DFT results

r2SCAN+SOC run on Al₂NAs [P3m1] (remark: doubtful: it includes the strain energy of another functional's geometry) finished: formation energy = -0.44 eV/atom
GGA-PBEsol run on AlBi2FeO6 [R3], at 20 GPa finished: net magnetic moment = 0.10 μB/atom
GGA-PBE run on Ba₂TiSnO₆ [Fm3̄m] finished: volume = 13.9 Å³/atom
DFT-LDA run on CsPbBrCl₂ perovskite [P4/mmm], (100) biaxial strain, ε∥ = -3%, ε⊥ = 0 finished: hole mass (harmonic mean over directions) = 0.093 m_e, energy relative to the unstrained cell = 17.75 meV/atom, mean in-plane stress, positive in tension = -2.849 GPa
GGA-PBE run on marcasite iron disulfide [Pnnm], (001) in-plane biaxial strain of -2% finished: energy relative to the unstrained cell = 12.56 meV/atom, mean in-plane stress, positive in tension = -7.504 GPa
HSE06@PBE run on ordered MgSi₀.₅Ge₀.₅O₃ [Cm], +3.38% [010]/[100] shear strain finished: calculated band gap = 5.28 eV
GGA-PBE run on L12 TaIr₃ [Pm3̄m] finished: volume = 15.1 Å³/atom; vs experiment: volume = 14.67 Å³/atom (diffraction)
r2SCAN+D3(BJ) run on MgZnCl4 [P-4m2], -2% uniaxial strain along [110] finished: energy relative to the unstrained cell = 0.421 meV/atom, uniaxial stress, positive in tension = -0.248 GPa
GGA-PBE run on Ti₆SeS₅ [P6̄m2], (0001) in-plane biaxial strain of +1.5% finished: calculated band gap = 0.00 eV
DFT-LDA run on iridium [Fd3̄m] finished: density of states within about 0.2 eV of the Fermi level = 1.726 states/eV per atom
revPBE run on Ni2CuAl [P3m1], on the lattice of Ni2CuSn finished: density of states within about 0.4 eV of the Fermi level = 0.733 states/eV per atom
MACE-MPA-0 (machine-learned potential) run on CoZrSi₂ [Pmn2₁] finished: volume = 14.1 Å³/atom
HSE06@PBE run on ordered Hf₀.₅Zr₀.₅O₂ [R3̄m] finished: calculated smallest direct gap = 5.629 eV
rigid-ion Morse (force field) run on ordered Mg₀.₅Zn₀.₅O [R3m], (0001) in-plane biaxial strain of -1.2% finished: volume = 11.7 Å³/atom
RPBE run on TiVGe₄ [F222], (001) in-plane biaxial strain of -0.8% finished: density of states within about 0.2 eV of the Fermi level = 0.402 states/eV per atom
GGA-PBE run on zinc-blende cadmium telluride (remark: without LO-TO splitting) finished: highest zone-center phonon frequency = 130 cm-1; vs experiment: highest zone-centre phonon = 141 cm⁻¹ (Raman scattering)
PBE0@PBE run on tungsten trioxide [Pm3̄m], (001) in-plane biaxial strain of +3% finished: calculated smallest direct gap = 3.574 eV; vs experiment: unstrained WO3 (P21/c): smallest direct gap = 3.5 eV (direct optical gap, photoelectrochemical)
GGA-PBEsol run on Na2Be2AsSb [P-6m2] finished: bulk modulus = 41 GPa
GGA-PBEsol run on half-Heusler NiMnSb [F-43m], at 15 GPa finished: net magnetic moment = 1.32 μB/atom; vs experiment: NiMnSb (C1b, F-43m) at ambient pressure: saturation moment per atom = 1.34 μB
r²SCAN run on δ-WN [P-6m2], -2.25% biaxial strain in the (0001) plane finished: volume = 10.0 Å³/atom; vs experiment: unstrained WN (P-6m2): volume = 10.23 Å³/atom (diffraction)
GGA-PBE run on LaLuTa₂O₈ [C2], (001) in-plane biaxial strain of +1% finished: longest distance from O to its first shell of neighbours = 1.956 Å, strain normal to the (001) plane = -0.903 %
GGA-PBE run on SrCaMoWO8 [I-4] finished: lattice constant a = 5.402 Å, lattice constant c = 11.84 Å, density = 5.149 g/cm³, mean distance to the nearest neighbour = 1.922 Å, shortest distance from Sr to its first shell of neighbours = 2.581 Å, longest distance from Sr to its first shell of neighbours = 2.611 Å
PET-OMAD-S (machine-learned potential) run on Pb₂CaMoO₆ [Fm3̄m] finished: lowest optical phonon at the zone centre (negative if imaginary) = -196.2 cm⁻¹
optB88-vdW run on Cs2PbSnF6 [P4/mmm] finished: calculated smallest direct gap = 2.059 eV